Within r2SCAN meta-GGA, tetragonal ordered Cs0.5Rb0.5Cl (P4/mmm, no. 123) (remark: doubtful: it includes the strain energy of another functional's geometry) is found to have an excess enthalpy over a mechanical mixture of Pm-3m RbCl and Pm-3m CsCl of 12.20 meV atom⁻¹. rhombohedral ordered In1.5Ga0.5O3 (R3, no. 146) was studied in GGA-PBEsol, where its calculated largest energy gap near the Fermi level equals 1.063 eV and its calculated highest occupied to lowest unoccupied eigenvalue gap equals 1.063 eV. a hexagonal ordered Ta0.5Nb0.5C(11-20) slab (P-6m2, no. 187) (9.3 Å thick layer) was studied in GGA-PBE, where its average DOS within approximately ±0.2 eV of the Fermi level equals 0.361 states/eV per atom. The (110) surface of Pt (Fm-3m) (12.5 Å film) was studied in RPBE+SOC, where its average DOS within approximately ±0.2 eV of the Fermi level equals 1.661 states/eV per atom. Within GGA-PBE, a neutral Ni_i center in orthorhombic PdNiGe2 (palladium nickel germanide) (Pmn21, no. 31) (32-site supercell, all Δμ = 0 relative to the elemental phases) (remark: doubtful: it includes the strain energy of another functional's geometry) is found to have a ΔEf of 0.95 eV. Within TPSS, SnGeO4 (I41md) is found to have an enthalpy of formation of -1.71 eV atom⁻¹. Within HSE06@PBE, a two-dimensional (2D) nanosheet of monoclinic ordered GeS0.5Se0.5 (P21/m, no. 11) (1 layer thick) is found to have a calculated E_gap of 1.83 eV. In experiments on bulk GeS0.5Se0.5 (alloy, Pnma), the band gap is 1.38 eV (polarised absorption and photoreflectance). The (110) surface of Cs2Ga2Br3Cl3 (Fmm2) (7.5 Å film) was studied in GGA-PBEsol, where its ionization potential (IP) equals 5.67 eV.